Calculated properties

Compound; Space group; Case; Functional; Result; experiment
CsCl-type LaZn; Pm-3m; -; DFT-r2SCAN; volume 26 Å³/atom; volume 26.37 Å³/atom (diffraction)
calcium manganese oxide; Pnma; (001) surface plane; r²SCAN+U+rVV10; surface energy 1.6 J/m2; -
Y3InTe2; Immm; (010) surface plane; r²SCAN+rVV10; work function 3.6 eV; -
YNi6Ge4; P-6m2; -; DFT-r2SCAN; "density 8.21 g/cm³; energy above competing phases 7 meV/atom; cohesive energy 4.78 eV/atom; states at Fermi level 0.57 per eV per atom"; -
InAl3P4; P-43m; start: r²SCAN; G0W0@r²SCAN; "least direct gap by G0W0 from r2SCAN 2.68 eV; excess of the least direct gap over the band gap by G0W0 from r2SCAN 0.00 eV"; -
MgSnSb2; I-42d; -; r²SCAN+rVV10; "elongation of the equilibrium shape 1; flatness of the equilibrium shape 1; share of the equilibrium shape on its main form of face 29 %; mean surface energy of the equilibrium shape 0.61 J/m²; formation energy of a 5 nm particle -0.027 eV per atom; sphericity of the equilibrium shape 0.97"; -
LuBiO4; P2/c; start: r²SCAN; GW (G0W0@r²SCAN); computed band gap 2.0 eV; -
BiZnO3; R3; -; r²SCAN+rVV10; "shear modulus 38 GPa; Young's modulus 104 GPa"; -
AgHg2GaTe4; I-42m; -; HSE06+D3; energy of formation -0.2 eV/atom; -
LaZn4Ga3; P4/mmm; (102) surface plane; DFT-r2SCAN; adsorption energy of whole NH3 in r2SCAN -0.88 eV; -
AlGeO3; P-31m; -; r²SCAN, harmonic; "lowest optical phonon at Γ (negative if imaginary) by r2SCAN 202 cm⁻¹; highest phonon at Γ without the LO shift by r2SCAN 822 cm⁻¹; lowest phonon among the waves that double the cell (negative if imaginary) by r2SCAN 61 cm⁻¹; most imaginary phonon (negative, or 0 if there is none) by r2SCAN 0 cm⁻¹; top of the phonon spectrum by r2SCAN 855 cm⁻¹; mean phonon frequency by r2SCAN 455 cm⁻¹"; -
Mg2ZnS3; Cmc21; -; a fit to the RPA's screening (on r²SCAN's bands); inverse range of the screening 1.22 Å⁻¹; -
Ag2GeSe2S; Cmc21; (100) surface; r²SCAN+rVV10; "semilocal electron affinity 4.80 eV; semilocal ionisation energy 5.38 eV"; -
Zr2CN; R-3m; -; DFT-r2SCAN; volume 13 Å³/atom; -
ZnHfO3; R-3c; -; DFT-r2SCAN; "shear modulus 90 GPa; Young's modulus 234 GPa"; -
YPd5Se; P4/mmm; -; DFT-r2SCAN; volume 17 Å³/atom; -